| formula | space group | system | observed | method | remark | highest zone-center phonon [cm-1] |
|---|---|---|---|---|---|---|
| MnP-type WP | Pnma | +2% biaxial strain in the (010) plane, other dimensions held | - | PET-OMat-S (machine-learned potential) | without LO-TO splitting | 377 |
| CsKBr2 | R-3m | at 1 GPa | - | r²SCAN | without LO-TO splitting | 132 |
| Sn$_{3}$Si$_{6}$C | Imm2 | - | - | r²SCAN | without LO-TO splitting | 488 |
| ordered In$_{0.5}$Al$_{0.5}$MoO$_{4}$ | P$\bar{3}$m1 | +0.5% isotropic strain within the (0001) plane | - | r²SCAN | without LO-TO splitting | 1001 |
| zircon-type VLuO$_{4}$ | I4$_{1}$/amd | -1.2% [001] uniaxial strain | unstrained VLuO4 (I41/amd): highest zone-centre phonon = 899 cm⁻¹ (Raman) | PBEsol | without LO-TO splitting | 911 |
| CoO | P4$_{2}$/mmc | in the CrO lattice | unstrained CoO (distorted rocksalt, antiferromagnetic, Fm-3m): highest zone-centre phonon = 363.1 cm⁻¹ (single crystal, 8 K, infrared reflectivity) | PBEsol | without LO-TO splitting | 528 |
| Ca$_{2}$AsPS$_{6}$ | R3 | +0.5% isotropic strain within the (0001) plane | - | r2SCAN+D3(BJ) | without LO-TO splitting | 571 |
| CsPH$_{2}$ | Imm2 | - | - | SOGGA | without LO-TO splitting | 2262 |